Simulation summary

| compound | space group | case | measured | theory | remark | volume [Å³ per atom] |
|---|---|---|---|---|---|---|
| Fe9Mo3Co2 intermetallic | Amm2, #38 | at 5 GPa | - | r2SCAN meta-GGA | doubtful | 12.1 |
| barium strontium yttrium oxide (BaSrY2O5) | P-1, #2 | P-1 chemical order, 100% hetero-pairs | - | SevenNet-l3i5+D3(BJ) (machine-learned potential) | - | 16.8 |
| AgAl3Bi2Se2 | P-4m2 | - | - | PET-OMat-S (machine-learned potential) | - | 29.4 |
| silver tin selenide (AgSn2Se3) | C2/m, #12 | C2/m ordering | - | r2SCAN meta-GGA | - | 24.4 |
| scandium cadmium sulfide (Sc2CdS4) | Fd-3m, #227 | - | - | r2SCAN meta-GGA | - | 22.4 |
| C10H4F2O2S | Pnma, #62 | at 3 GPa | C10H4F2O2S (Pnma) at ambient pressure: volume 11.22 Å³/atom (120 K, diffraction) | rVV10 | - | 9.7 |
| Ti5Ir3 intermetallic | Im-3m, #229 | - | - | PET-OMat-S (machine-learned potential) | - | 15.2 |
| AsSb | P63mc | - | AsSb (R-3m): volume 25.35 Å³/atom (diffraction) | r2SCAN+D3(BJ) | - | 31.3 |
| lead tin magnesium sulfide (Pb2Sn2MgS5) | R3m, #160 | at 4 GPa | - | r2SCAN meta-GGA | - | 22.7 |
| copper aluminum gallium oxide (Cu2AlGaO4) | R-3m, #166 | - | - | GAM | - | 11.2 |
| TiZrSnBaO6 | P4mm, #99 | - | - | DFT (PBEsol) | - | 13.7 |
| lutetium indium chloride (LuInCl6) | C2, #5 | - | - | HSE06+D3 | - | 29.0 |
| laitakarite (Bi4Se3) | - | +1.2% axial strain in the [0001] direction | unstrained Bi4Se3 (R-3m): volume 30.08 Å³/atom (diffraction) | r2SCAN+D3(BJ) | - | 30.8 |
| hcp Cu | - | - | Cu (Fm-3m): volume 11.81 Å³/atom (diffraction) | r2SCAN meta-GGA | - | 11.5 |
| Hg4MgSe2Te3 | R3m, #160 | - | - | MACE-MPA-0 (machine-learned potential) | - | 34.2 |
| cadmium tin mercury telluride (Cd2Sn2HgTe5) | P-1, #2 | P-1 chemical order, 56% hetero-pairs | - | r2SCAN meta-GGA | - | 29.6 |
| vanadium molybdenum carbide (V3MoC4) | Imma, #74 | - | - | MACE-MPA-0 (machine-learned potential) | - | 9.4 |
| potassium zinc cobalt hydride (KZnCoH6) | P312, #149 | - | - | HSEsol | - | 10.5 |
| Sr2Au2Bi intermetallic | Immm, #71 | - | - | r2SCAN meta-GGA | - | 28.6 |
| IrCo6Pt intermetallic | P-6m2, #187 | - | - | r2SCAN+rVV10 | - | 11.8 |
| strontium cobalt bismuth oxide (Sr3CoBi2O9) | P-3m1, #164 | - | - | DFT (PBEsol) | - | 13.7 |
| In2Al2NPAs2 | C2, #5 | - | - | r2SCAN meta-GGA | - | 21.1 |
| C3H8ClNO4 | P21/c, #14 | - | volume 9.71 Å³/atom (293 K, diffraction) | HSE06+D3 | - | 9.1 |
| BiInSSe2 | P3m1, #156 | - | - | r2SCAN+rVV10 | - | 26.4 |
| Mn2La2CSi2 | C2/m, #12 | - | - | DFT (PBEsol) | - | 17.5 |
| In2SnSe2Te2 | I-4m2, #119 | - | - | vdW-DF-cx | - | 29.5 |
| palladium nickel silicide (PdNi7Si8) | Cm, #8 | +1% isotropic strain within the (010) plane | - | DFT (PBEsol) | - | 12.2 |
| Rb2KHg3Bi2 intermetallic | R-3m, #166 | - | - | DFT (PBEsol) | - | 34.6 |
| Mg3Co4Ga intermetallic | P4/mmm, #123 | - | - | r2SCAN meta-GGA | doubtful: it relaxed to a cell whose proportions differ from the given one's by over 8% | 13.5 |
| Zn2Hg2SSe3 | P3m1 | +0.8% biaxial strain in the (0001) plane | - | PET-MAD-S 1.6 (machine-learned potential) | - | 25.5 |
| YAl2Ga6 intermetallic | P6/mmm, #191 | - | - | r2SCAN meta-GGA | - | 18.2 |
| BiN9 | R-3 | - | - | HSE06+D3 | - | 14.6 |